| formula | symmetry | system | theory | remark | result | measured |
|---|---|---|---|---|---|---|
| NbMoSe2Te2 | P-6m2 | - | PBE+rVV10L | - | density of states within about 0.2 eV of the Fermi level 0.786 states/eV per atom | - |
| Pb3Sn3WO12 | R3 | - | GGA-PBEsol | - | density 8.476 g/cm³; mean distance to the nearest neighbour 2.066 Å; lattice constant a 9.877 Å; lattice constant c 9.416 Å; mean distance from the Sn site to its 4 nearest neighbours 2.066 Å | - |
| θ-alumina | C2/m | -1% strain applied along the [001] axis | GGA-PBEsol | - | lowest optical phonon at the zone centre (negative if imaginary) 182.8 cm⁻¹; mean electronic relative permittivity 3.185; long-wavelength refractive index (mean over directions) 1.785 | unstrained Al2O3 (R-3c): electronic permittivity = 3.1 (single crystal, 300 K); unstrained Al2O3 (sapphire, R-3c): refractive index = 1.769 (at 589.3 nm, 293 K) |
| ordered Ti0.5Hf0.5Si2 | F222 | in the TiTaSi4 lattice | r2SCAN meta-GGA | - | calculated band gap 0.0 eV | - |
| YF (yttrium monofluoride) | - | free-standing 2D crystal | PBEsol+SOC | - | calculated band gap 0.0 eV | - |
| Ta2NbC3 | Immm | - | MACE-MPA-0 (machine-learned potential) | - | formation energy -0.6 eV/atom | - |
| 3C-SiC | F-43m | +1% biaxial strain in the (001) plane | GGA-PBE | - | volume 11 Å³/atom | unstrained SiC (F-43m): volume = 10.35 Å³/atom (diffraction) |
| Pt2AuAg | P2/m | - | EAM (force field) | without LO-TO splitting | highest zone-center phonon frequency 193 cm-1 | - |
| Ag7CuNi4Sn4 | Pm | - | MACE-MPA-0 (machine-learned potential) | without LO-TO splitting | highest zone-center phonon frequency 186 cm-1 | - |
| ordered Sn0.5Si0.5O2 | Cmmm | - | r2SCAN meta-GGA | - | calculated band gap 3.0 eV | - |
| Ti2Sn3O10 | P-42_1m | - | MACE-MPA-0 (machine-learned potential) | - | energy relative to the Cmm2 order -6.379 meV/atom | - |
| TiV2TaO8 | Pm | - | MACE-MPA-0 (machine-learned potential) | without LO-TO splitting | highest zone-center phonon frequency 739 cm-1 | - |
| Ru9Pt | P-6m2 | pressure: 3 GPa | GGA-PBEsol | - | calculated band gap 0.0 eV | - |
| MoAg | Cmmm | under uniaxial strain of +3% in the [100] direction, other dimensions fixed | GGA-PBE | - | density of states within about 0.2 eV of the Fermi level 0.722 states/eV per atom; mean Fermi velocity 5.459 10⁵ m/s | - |
| Ge2ScGaTe5 | P3m1 | - | rev-vdW-DF2 | - | volume 28 Å³/atom | - |
| Bi3AsSe6 | - | free-standing 2D crystal, uniaxial Δa/a0 = +4.8% at fixed transverse dimensions, with a the shortest lattice vector | GGA-PBE | doubtful | electron affinity 5.5 eV | - |
| Ga3AlN3Sb | P3m1 | - | PET-OMAD-S (machine-learned potential) | - | formation energy -0.4 eV/atom | - |
| Ga3NAs2 | P3m1 | - | DFT-LDA | - | density of states within about 0.2 eV of the Fermi level 0.097 states/eV per atom | - |
| LiOH (lithium hydroxide) | P4/nmm | -0.8% strain applied along the [110] axis | r2SCAN+D3(BJ) | - | calculated smallest direct gap 5.044 eV | - |
| Lu2TaNbO8 | Immm | - | r2SCAN meta-GGA | - | mean electron effective mass 1.05 m_e | - |
| VMo3N4 | P-3m1 | ε_biax = +2% in the (0001) plane, all other strains zero | r2SCAN meta-GGA | - | mean distance to the nearest neighbour 2.160 Å; shortest distance from V to its first shell of neighbours 2.132 Å; longest distance from V to its first shell of neighbours 2.132 Å | - |
| HfVSe4 | Cmmm | - | r2SCAN meta-GGA | - | net magnetic moment 0.2 μB/atom | - |
| ZrReS2Te2 | P-6m2 | - | optB88-vdW | - | density of states within about 0.2 eV of the Fermi level 0.926 states/eV per atom | - |
| W3Pt | Pm-3m | - | r2SCAN meta-GGA | - | density of states within about 0.2 eV of the Fermi level 0.680 states/eV per atom; mean Fermi velocity 6.622 10⁵ m/s | - |
| Fe3Co3Pb2C2 | P-4m2 | - | DFT-LDA | - | net magnetic moment 0.1 μB/atom | - |
| sphalerite-type cadmium telluride | - | under uniaxial strain of +1.6% in the [001] direction, other dimensions fixed | HSE06 hybrid DFT | - | calculated smallest direct gap 1.388 eV | unstrained CdTe (cubic, F-43m): band gap = 1.44 eV (direct) |
| simple cubic arsenic | - | - | PBE+D3(BJ) | - | volume 19 Å³/atom | As (R-3m): volume = 21.52 Å³/atom (299 K, diffraction) |
| ordered Al2S1.5Se1.5 | P2/m | +1.5% strain applied along the [100] axis | PBE+D3(BJ) | - | longest distance from Se to its first shell of neighbours 2.730 Å; mean transverse strain -0.334 % | - |
| ScNbCo2Bi2 | R3m | - | GGA-PBEsol | - | volume 19 Å³/atom | - |
| Cd3S2Te | P3m1 | - | GGA-PBEsol | - | calculated band gap 0.0 eV | - |
| Sc2CrN2O2 | P-6m2 | - | GGA-PBEsol | - | volume 11 Å³/atom | - |
| VAsI | P-6m2 | - | optB88-vdW | - | calculated band gap 0.0 eV | - |